With Boltzmann equation in the hybrid HSE06, we obtain for As1 Ca1 Co6 Hf6 Pt1 Sb7 Ti1 (R3m) (remark: k-mesh untested) a ratio of the largest to the smallest principal lattice thermal conductivity at 300 K calculated with the HSE06 hybrid functional of 5.4, a smallest principal value of the lattice thermal conductivity tensor at 300 K (HSE06) of 1.33 W/(m·K) and a mean phonon thermal conductivity at 300 K from Boltzmann transport with the HSE06 hybrid functional of 5.28 W/(m·K).
With Boltzmann equation in the hybrid HSE06, we obtain for Gd2Si2O7 (P-1) (remark: without scattering by spins) a ratio of the largest to the smallest principal lattice thermal conductivity at 300 K calculated with the HSE06 hybrid functional of 1.4 and a smallest principal value of the lattice thermal conductivity tensor at 300 K (HSE06) of 1.28 W/(m·K).
With Boltzmann equation in the hybrid HSE06, we obtain for Ga1 Gd3 O6 (Cmc2_1) (remark: without scattering by spins) a ratio of the largest to the smallest principal lattice thermal conductivity at 300 K calculated with the HSE06 hybrid functional of 1.7, a smallest principal value of the lattice thermal conductivity tensor at 300 K (HSE06) of 3.16 W/(m·K) and a mean phonon thermal conductivity at 300 K from Boltzmann transport with the HSE06 hybrid functional of 4.14 W/(m·K). In experiments on it, the thermal conductivity is 3.2 W/(m K) (polycrystal, 98% dense, 295 K, laser flash).
Calculations on Ag1 Co1 Ni1 O4 (Pnma) with Boltzmann equation in the hybrid HSE06 (remark: without scattering by spins) yield a ratio of the largest to the smallest principal lattice thermal conductivity at 300 K calculated with the HSE06 hybrid functional of 38.6, a smallest principal value of the lattice thermal conductivity tensor at 300 K (HSE06) of 0.65 W/(m·K) and a mean phonon thermal conductivity at 300 K from Boltzmann transport with the HSE06 hybrid functional of 9.31 W/(m·K).